Computed values

According to GGA-PBE, BaMg2Bi2 (space group P-3m1) (remark: doubtful: it includes the strain energy of another functional's geometry) has an energy of formation of -0.63 eV/atom. According to LDA, rutile HfO2 (space group P42/mnm) has a static permittivity of 25.1. In the lab, HfO2 (phase not stated) shows a static permittivity of 25 (298 K). At the rSCAN level, BaSrHf2O6 (space group P4/mmm) (on the lattice of BaSrTi2O6) shows a mean electron mass of 0.43 m_e. According to GGA-PBEsol, macedonite (PbTiO3) (+1.2% (100) biaxial strain) (remark: without LO-TO splitting) has a top optical phonon of 667 cm-1. In experiments on unstrained PbTiO3 (tetragonal, P4mm), the highest zone-centre phonon is 794 cm⁻¹ (single crystal, A1(LO3) mode, Raman). At the r²SCAN+rVV10 level, PbSnSSe (space group P-6m2, #187) (pressure: 0.5 GPa) shows a lattice constant a of 3.835 Å, a lattice constant c of 21.57 Å, a density of 5.282 g/cm³, a mean distance to the nearest neighbour of 2.684 Å, a shortest distance from Sn to its first shell of neighbours of 2.710 Å and a longest distance from Sn to its first shell of neighbours of 2.710 Å. At the revPBE level, KCu3VS4 (space group P-43m, #215) shows a volume of 22.8 Å³/atom. According to MACE-MPA-0 (machine-learned potential), Sc3Ga2N5 (space group I4/mmm) has a volume of 10.9 Å³/atom. According to GGA-PBEsol, orthorhombic Ca2Si (space group Pnma, #62) has a volume of 26.6 Å³/atom. According to r²SCAN, MoGeSi (space group I4mm, #107) has a density of states within about 0.2 eV of the Fermi level of 0.086 states/eV per atom. At the LDA level, NiAs-type TiSb (initialized in the P63/mmc phase) shows a density of states within about 0.2 eV of the Fermi level of 0.925 states/eV per atom and a mean Fermi velocity of 2.397 10⁵ m/s. At the r²SCAN level, Pb2ZrSnO6 (space group Amm2, #38) (pressure: 9 GPa) shows a lattice constant a of 8.073 Å, a lattice constant b of 5.768 Å, a lattice constant c of 5.793 Å, a density of 8.867 g/cm³, a mean distance to the nearest neighbour of 2.086 Å and a shortest distance from O to its first shell of neighbours of 1.993 Å. According to rev-vdW-DF2, HfCrCN (space group R3m, #160) has a density of states within about 0.2 eV of the Fermi level of 0.493 states/eV per atom, a mean Fermi velocity of 3.120 10⁵ m/s, a spin polarisation near the Fermi level of 53.78 % and a largest spin moment on one atom of 2.383 μB. According to SevenNet-0 (machine-learned potential), Ti4NbN5 (space group Immm, #71) has a volume of 9.9 Å³/atom. According to GGA-PBEsol, a 2D sheet of HfSn2S5Se (both in-plane lattice constants changed by +0.75%) (remark: doubtful) has an ionization energy of 6.36 eV. At the GGA-PBEsol level, Cs4MgAs2Cl12 (space group R-3m, #166) shows a theoretical band gap of 3.09 eV. According to SevenNet-0 (machine-learned potential), TaWMoP3 (space group R3) has an energy of formation of -0.67 eV/atom. At the r²SCAN level, Pb2Se2VO8Cl (space group P21) (at 4 GPa) shows a lattice constant a of 8.117 Å, a lattice constant b of 5.229 Å, a lattice constant c of 10.42 Å, a density of 6.326 g/cm³, a mean distance to the nearest neighbour of 1.896 Å and a shortest distance from O to its first shell of neighbours of 1.643 Å. In experiments on Pb2Se2VO8Cl (monoclinic) at ambient pressure, the density is 5.926 g/cm³ (calculated from X-ray cell). In experiments on Pb2Se2VO8Cl (P21), a = 8.333, b = 5.317, c = 10.71 Å (single crystal, 293 K, single-crystal X-ray diffraction, on the paper's own axes). At the HSE level, PbCdI4 (space group R-3m, #166) shows a theoretical band gap of 2.74 eV. According to PET-OMat-S (machine-learned potential), Co3PdMn2 (space group P3m1, #156) has a volume of 11.9 Å³/atom. According to GGA-PBE, InAlPAs (space group Pmm2, #25) (lattice fixed to that of InGaPAs) has a theoretical smallest direct gap of 0.831 eV. According to GGA-PBE, Cd2HgS2Se (space group P3m1, #156) (pressure: 2 GPa) has a volume of 26.6 Å³/atom. At the PET-OMAD-S (machine-learned potential) level, Mg2YCAs (space group P4mm, #99) shows a lowest optical phonon at the zone centre (negative if imaginary) of 67.29 cm⁻¹. At the GGA-PBEsol level, trigonal Te (space group P3_121, #152) (-0.75% (10-10) biaxial strain) shows a lowest optical phonon at the zone centre (negative if imaginary) of 78.56 cm⁻¹. According to GGA-PBE, Pr2LaMn5Ge (space group Imma, #74) has a volume of 21.4 Å³/atom.